{"compound": "CrCo2Ga", "space_group": "Fm-3m, No. 225", "lab value": "a = 5.765 Å (polycrystal, 295 K, powder X-ray diffraction)", "method": "PBEsol", "a [Å]": 5.643}